PBEsol predicts that a neutral missing vanadium atom in YMnVSi$_2$ (I$\bar{4}$m2) (25-atom cell, from the pure elements) (remark: doubtful) has a formation energy of 1.47 eV.

PBEsol gives a (110) slab of W$_5$Cr (C2/m) (8.9 Å film) a surface energy per unit area of 4.06 J m-2.

HSE06 predicts that WMo$_9$ (P4/mmm) has a calculated band gap of 0.00 eV.

HSE06 gives the (110) surface of RhNiAl2 (Fm-3m) (8.3 Å film) a N(E) within ~0.2 eV of E$_F$ of 0.285 states/eV per atom.

r2SCAN predicts that CuAgAl$_2$STe$_3$ (P1) has an electron band mass of 0.18 m_e.

PET-OMat-S (machine-learned potential) predicts that the (010) surface of La3As2S (Immm) (9.0 Å film) has a surface energy per unit area of 0.59 J m-2.

mBEEF predicts that a (110) slab of HfZr$_2$Zn$_3$ (P4/mmm) (11.6 Å film) has a calculated band gap of 0.00 eV.

HSE06 predicts that BaTl$_2$W$_2$O$_8$ (R$\bar{3}$m) has a density of 7.041 g/cm^3, an avg. NN distance r$_{NN}$ of 2.003 Å, a length of lattice vector a of 6.215 Å, a c of 22.03 Å and a mean separation ⟨d⟩ between tungsten and its 4 closest neighbors of 1.781 Å.

HSE06 predicts that a (010) slab of Ta$_3$Mo (Immm) (4.6 Å film) has a calculated band gap of 0.00 eV.

PBEsol predicts that the (0001) surface of Au3SnBi3 (R-3) (11.3 Å film) has a surface energy per unit area of 0.41 J m-2.

r²SCAN+D3(BJ)+SOC predicts that a (100) slab of Al$_3$B$_2$As$_5$ (Imm2) (3.7 Å film) (remark: doubtful: it includes the strain energy of another functional's geometry) has a surface energy per unit area of 0.77 J m-2.

MACE-MPA-0 (machine-learned potential) predicts that a (110) slab of La$_5$CS$_4$ (I4/m) (6.4 Å film) has a surface energy per unit area of 0.71 J m-2.

r2SCAN gives MnW$_3$B$_8$ (Pm) a total magnetic moment per atom of 0.25 μ_B/atom.

PBEsol predicts that a substitutional iron impurity at the aluminum site in tau-MnAl (P4/mmm) (1 in 16) has a N(E) within ~0.4 eV of E$_F$ of 0.629 states/eV per atom, a degree of spin polarisation around E$_F$ of -33.20 % and a largest atomic spin magnetic moment of 2.337 μB.

r2SCAN predicts that the (010) surface of BaSbAs (P21/m) (10.7 Å film) (remark: doubtful) has a N(E) within ~0.2 eV of E$_F$ of 0.487 states/eV per atom.

r²SCAN+SOC gives a (110) slab of TiRu$_2$Si (Fm$\bar{3}$m) (10.5 Å film) a calculated band gap of 0.00 eV. When bulk TiRu2Si (Fm-3m) is measured, the band gap is 0.24 eV (polycrystal).

r2SCAN gives a substitutional sulfur impurity at the phosphorus site (next to 4 Nb, 4 P and 1 Ta) in TaNbSi$_2$P$_2$ (P4mm) (1 in 16) a substitution energy E$_{sub}$ of -0.18 eV.

PBEsol predicts that a substitutional iron impurity at the platinum site in Cu3Au-type CrPt$_3$ (1 in 24) has a N(E) within ~0.4 eV of E$_F$ of 1.099 states/eV per atom, a degree of spin polarisation around E$_F$ of 52.79 %, a net spin magnetization integrated over the cell of 24.93 μB and a largest atomic spin magnetic moment of 2.803 μB.

r²SCAN+D3(BJ)-ATM gives Sr$_3$AgIn (Cmcm) a N(E) within ~0.2 eV of E$_F$ of 0.808 states/eV per atom.

PBEsol predicts that a (100) slab of H$_2$MnOCl$_2$ (Pnma) (4.4 Å film) has a CBM depth below vacuum of 3.56 eV.

r2SCAN predicts that a (100) slab of CaInN (P4/nmm) (10.9 Å film) has a WF of 3.08 eV.

r2SCAN gives a (100) slab of BaPd$_2$InGe (P4/nmm) (6.7 Å film) a N(E) within ~0.2 eV of E$_F$ of 0.536 states/eV per atom.

PET-OMat-S (machine-learned potential) predicts that a substitutional silver impurity at the nickel site in D011 NiAl$_3$ (1 in 8) has a substitution energy E$_{sub}$ of 1.94 eV.

HSE06 predicts that a (001) slab of Fe$_3$N$_2$ (Pnma) (16.5 Å film) has a N(E) within ~0.2 eV of E$_F$ of 0.111 states/eV per atom, a degree of spin polarisation around E$_F$ of -55.42 % and a largest atomic spin magnetic moment of 3.610 μB.

PBEsol gives a (11$\bar{2}$0) slab of SrMgZn$_2$Ge$_2$ (P$\bar{3}$m1) (6.4 Å film) a WF of 4.10 eV.

r2SCAN predicts that a (11$\bar{2}$0) slab of SrCaAu$_2$Ga$_2$ (P$\bar{3}$m1) (6.8 Å film) has an avg. NN distance r$_{NN}$ of 2.772 Å, a distance between the top and bottom atomic planes of the slab of 5.012 Å and a smallest interatomic separation of 2.552 Å.

LDA predicts that Hf$_3$Ti$_2$W (Cmmm) has a formation energy from the elements of 0.08 eV/atom.

HSE06 gives Ba$_2$AuP (Fm$\bar{3}$m) a length of lattice vector a of 7.885 Å, a density of 6.810 g/cm^3, an avg. NN distance r$_{NN}$ of 3.414 Å and a smallest interatomic separation of 3.414 Å.

evGW0@r²SCAN gives a substitutional bismuth impurity at the selenium site (4-fold site) in CaY$_2$Se$_4$ (P2/m) (1 in 16) (remark: doubtful) a calculated widest gap in the density of states around E$_F$ of 1.076 eV and a calculated electronic gap between occupied and empty levels of 1.076 eV.

HSE06 gives Na2LaSbTe2S2 (P2/m) a K$_0$ of 33 GPa.

BEEF-vdW gives a substitutional tungsten impurity at the zirconium site in Ca$_4$Zr$_3$TaN$_8$ (R$\bar{3}$m) (1 in 6) (remark: doubtful: it includes the strain energy of another functional's geometry) a substitution energy E$_{sub}$ of 3.67 eV.

r²SCAN+SOC gives a substitutional scandium impurity at the titanium site (3-fold site) in Hf$_2$Ti$_3$Al$_2$C$_3$ (R$\bar{3}$m) (1 in 12) (remark: doubtful: it includes the strain energy of another functional's geometry) a substitution energy E$_{sub}$ of 0.41 eV.